Simulation summary

When Cd3Al (#139) (at 8 GPa) is calculated with DFT (PBE), the cell parameter a is 4.245 Å, the c is 8.447 Å, the density is 7.947 g/cm³ and the mean nearest-neighbor separation is 2.994 Å.
When TiCo2Al2 (I4mm) (+2% uniaxial strain along [100], other dimensions held) is calculated with PET-OMAD-S (machine-learned potential), the ΔE vs. the undeformed cell is 3.905 meV atom⁻¹ and the axial stress under uniaxial loading (tensile positive) is 4.866 GPa.
When HfTiGe2O8 (#6) (+0.8% strain applied along the [010] axis) is calculated with DFT (PBEsol), the longest O–neighbour distance in the first coordination sphere is 2.388 Å.
When BaCaZr2O6 (#44) is calculated with PET-OMat-S (machine-learned potential), the volume per atom is 14.3 Å³/atom.
As measured, unstrained La2O2S (P-3m1) has a volume of 19.70 Å³/atom (diffraction). We ran SevenNet-0 (machine-learned potential) on hexagonal La2O2S (-1.2% biaxial strain parallel to (10-10)) and found that its volume per atom is 19.7 Å³/atom.
When ZrGe2SiO8 (#143) is calculated with rigid-ion Morse (force field), the volume per atom is 21.0 Å³/atom.
We ran SevenNet-l3i5 (machine-learned potential) on PrBi2O4I (P4/mmm) (-0.5% uniaxial strain along [100]) and found that its ΔE vs. the undeformed cell is 0.162 meV atom⁻¹ and its axial stress under uniaxial loading (tensile positive) is -0.524 GPa.
When CaLa2S4 (#122) is calculated with DFT (PBEsol), the effective mass of electrons is 0.54 mₑ.
We ran r2SCAN meta-GGA on ordered Hf0.75Ti0.25O2 (#121) (+1.2% strain applied along the [110] axis) and found that its direction-averaged hole mass mh (harmonic mean) is 1.659 mₑ, its ΔE vs. the undeformed cell is -0.278 meV atom⁻¹ and its axial stress under uniaxial loading (tensile positive) is -0.491 GPa.
When Na2HgO2 (#139) is calculated with DFT (PBE), the lowest zone-center optical phonon frequency (negative if imaginary) is 106.1 cm-1, the orientationally averaged electronic relative permittivity εr,∞ is 3.612 and the direction-averaged n(0) is 1.901.
We ran DFT (PBE) on ordered Hf0.5Zr0.5O2 (#115) (-1% strain applied along the [100] axis) and found that its volume per atom is 11.4 Å³/atom.
When ordered Sc0.5Al0.5N (#156) is calculated with r2SCAN meta-GGA, the E_form is -1.68 eV/atom.
We ran DFT-LDA on Cr3GeP (#113) (remark: doubtful: it includes the strain energy of another functional's geometry) and found that its E_form is 0.10 eV/atom.
We ran PET-OMAD-S (machine-learned potential) on a sheet of SnGeS2TeSe (+3% uniaxial strain in its plane, at right angles to a shortest lattice vector) and found that its ΔE vs. the undeformed cell is 5.912 meV atom⁻¹ and its uniaxial stress (tension positive) is 1.596 N/m.
We ran r2SCAN meta-GGA on Ba5V4O15 (P-3m1) and found that its largest local spin magnetic moment μ_spin is 0.000 μB.
When ordered GaP0.75As0.25 (#38) is calculated with DFT (PBE) (remark: without LO-TO splitting), the maximum zone-center phonon frequency (no LO-TO splitting) is 349 cm-1.
In experiments on ZnS (P63mc), the band gap is 3.91 eV (2H, 2 K, gap at Gamma). We ran HSE06 hybrid DFT on wurtzite ZnS (B4-type starting model) and found that its computed Eg is 3.30 eV.
We ran PBE+SOC on an ultrathin sheet of MoSSe (biaxial in-plane strain ε = +2%) (remark: doubtful) and found that its electron affinity is 3.90 eV.
We ran PBEsol0 on HfSiO4 (C2) and found that its computed minimum direct band gap is 7.111 eV.
We ran PET-OMat-S (machine-learned potential) on MgZn2O3 (#156) and found that its volume per atom is 12.4 Å³/atom.
When 2H-SiC (P63mc) (-2% biaxial strain in the (11-20) plane) is calculated with MACE-MPA-0 (machine-learned potential), the ΔE vs. the undeformed cell is 14.61 meV atom⁻¹ and the mean in-plane normal stress in the tension-positive convention is -11.44 GPa.
When LuNi4Sn (#216) (+0.5% biaxial strain parallel to (001)) is calculated with CHGNet 0.3.0 (machine-learned potential), the ΔE vs. the undeformed cell is 0.177 meV atom⁻¹ and the mean in-plane normal stress in the tension-positive convention is 0.408 GPa.
When Ag5NBr2 (#166) is calculated with r2SCAN meta-GGA, the E_form is 0.22 eV/atom.
We ran DFT (PBEsol) on TiTaSi2 (#166) and found that its cell parameter a is 3.570 Å, its c is 17.68 Å, its density is 7.275 g/cm³ and its mean nearest-neighbor separation is 2.523 Å.